Formula  Symmetry  Method  Volume [Å³/atom]  experimental value
Co4Cu5  I4/mmm  MACE-MPA-0 (machine-learned potential)  11  -
Ge4Li4Lu3Pt4Y  P-43m  PBEsol  16  -
Al4Ni3Ti  I4/mmm  r2SCAN  13  -
ordered Ba0.5Sr2.5SnTe4  Amm2  PET-OMAD-S (machine-learned potential)  36  -
Bi2Cu2HfO4Se2  I4/mmm  r2SCAN  15  -
AlPtU  P-62m  MACE-MPA-0 (machine-learned potential)  20  -
Ca3P3S2TeY3  Cm  HSE06  25  -
BaZnSn  P63/mmc  r2SCAN  32  volume 31.37 Å³/atom (diffraction)
Sc3InN4  Pmmn  r2SCAN  12  -
Pd20Zn3Cd  I4/mmm  r2SCAN  15  -
Br2Cl4K2S  I4/m  HSE06  28  -
PdPt4RhTa6  I4/mmm  MS0  16  -